First-principles data

1. In3GaSe4 (Pm), sheet, 2 layers: PBE+D3(BJ) (remark: doubtful) CBM depth below vacuum 4.6 eV
2. triclinic ZrGe₂Si₃O₁₂ (P1, no. 1): PBEsol static dielectric constant ε0 6
3. Zn4SSe2Te (P3m1), (11-20) surface, 8.0 Å film: HSE06@PBE calculated direct band gap 2.854 eV
4. hexagonal Cu₂GaBi (P6̄m2, no. 187), (112̄0) surface, 6.1 Å thick film: PBEsol work function 4.5 eV
5. hexagonal Ge₃C (P6̄m2, no. 187), (112̄0) surface, 9.1 Å thick film: PBE (remark: doubtful) density of states within about 0.2 eV of the Fermi energy 0.117 states/eV per atom
6. Zn2Ge2AsP3 (C2): r2SCAN density 4.493 g cm⁻³, average nearest-neighbor distance ⟨dNN⟩ 2.352 angstrom, cell length a 12.14 angstrom, unit-cell parameter b 5.492 angstrom, c lattice constant 5.510 angstrom, β (conventional cell) 116.8 degrees
7. triclinic ScInSiGeO₇ (P1, no. 1), neutral interstitial Li, vs. pure elements, 33 atoms/cell: PBE formation energy -0.3 eV
8. rhombohedral Ga₂LaYO₆ (R32, no. 155): PBE me* 0.49 mₑ
9. monoclinic GeCSi₂O₈ (C2, no. 5): PBE me* 0.63 mₑ
10. hexagonal TiSiC₂ (P6₃mc, no. 186), (112̄0) surface, 4.8 Å thick film: PBE VBM depth below vacuum 4.2 eV
11. hexagonal WMoO₂S₂ (P6̄m2, no. 187), In substituting for Mo, -1% biaxial strain in the (0001) plane (indexed on the ordered cell), 1 in 4: r2SCAN (remark: doubtful: it includes the strain energy of another functional's geometry) ΔE_sub 4.3 eV
12. orthorhombic ZrNiSi₂ (Pmn2₁, no. 31), (010) surface, 11.4 Å thick film: LDA surface energy per unit area 2.6 J/m^2
13. rhombohedral rhodium(III) sulfide (R3̄c, no. 167): PET-OMAD-S+D3(BJ) (machine-learned potential) cell volume per atom 15 Å³ per atom [measured: Rh2S3 (Pbcn): volume = 15.54 Å³/atom (diffraction)]
14. tetragonal CdZn₂S₃ (I4̄m2, no. 119), neutral vacant S site (next to 4 Zn), vs. pure elements, 30 atoms/cell: r2SCAN formation energy 4.2 eV
15. Ta₃AlC₂ MAX phase, Si substituting for Al, 1 of 8 replaced: LDA ΔE_sub 0.2 eV
16. luzonite AlGa3As4 (P-43m): PBE calculated band gap Eg 0.5 eV [measured: Ga0.75Al0.25As (alloy, F-43m): band gap = 1.81 eV (film, 300 K, direct, reflectivity)]
17. orthorhombic WTiO₄ (Imm2, no. 44): rev-vdW-DF2 density of states within about 0.4 eV of the Fermi energy 0.299 states/eV per atom
18. orthorhombic titanium monoboride (Pnma, no. 62): PBE cell volume per atom 11 Å³ per atom [measured: volume = 10.67 Å³/atom (diffraction)]
19. orthorhombic Cd₆S₄TeSe (C222, no. 21): RPBE (remark: doubtful: it includes the strain energy of another functional's geometry) formation energy referenced to the I4̄m2 phases of Cd₃S₂Se and Cd₃S₂Te 1.369 meV/atom
20. orthorhombic WMoGe₂Si₂ (Amm2, no. 38): PBE density of states within about 0.4 eV of the Fermi energy 0.203 states/eV per atom
21. beta-gallium(III) selenide, (010) surface, 5.8 Å thick film: HSE06@PBE VBM depth below vacuum 6.1 eV
22. TiNb2TaC4 (P2/m), Hf substituting for Nb (site 1 of 2), 12.5% Hf: PBE density of states within about 0.4 eV of the Fermi energy 0.326 states/eV per atom
23. PdSeS (P21/c), (010) surface, 5.7 Å film: PBEsol average nearest-neighbor distance ⟨dNN⟩ 2.262 angstrom, vertical distance between the film's topmost and bottommost nuclei 4.838 angstrom, minimum interatomic distance 2.122 angstrom
24. orthorhombic TaNbAsP (Imm2, no. 44), (010) surface, 6.9 Å thick film: PET-OMAD-S (machine-learned potential) surface energy per unit area 2.6 J/m^2
25. orthorhombic Ag₅InSnSb (Pmm2, no. 25): LDA density of states within about 0.4 eV of the Fermi energy 0.293 states/eV per atom
26. C54 titanium disilicide (Fddd, no. 70), (010) surface, 10.2 Å thick film: PBEsol average nearest-neighbor distance ⟨dNN⟩ 2.506 angstrom, vertical distance between the film's topmost and bottommost nuclei 9.263 angstrom, minimum interatomic distance 2.482 angstrom
27. hexagonal PtAs (P6₃/mmc, no. 194), (112̄0) surface, 7.8 Å thick film: PBE (remark: doubtful: it includes the strain energy of another functional's geometry) surface energy per unit area 0.5 J/m^2
28. orthorhombic RhCu₅Al₆ (Pmmm, no. 47): PBEsol density of states within about 0.4 eV of the Fermi energy 0.231 states/eV per atom
29. rhombohedral PbSnS₂ (R3̄m, no. 166), (101̄0) surface, 7.1 Å thick film: LAK (remark: doubtful: it includes the strain energy of another functional's geometry) surface energy per unit area 0.1 J/m^2
30. HfZr2TaS8 (P2), sheet, 1 layer: optB88-vdW work function 5.6 eV
31. In3GaSe2S2 (P3m1), I substituting for S (site 1 of 2), 12.5% I: vdW-DF-C09 (remark: doubtful: the moment doesn't fit the electron count, so bands are partly filled on this k-mesh) total spin magnetic moment of the cell 0.666 μB, highest spin moment of any atom 0.090 μB
32. monoclinic Mo₂SSe₃ (P2₁/m, no. 11), ultrathin sheet, 1 layer thick: optB86b-vdW orientationally averaged effective hole mass (harmonic average) 0.655 mₑ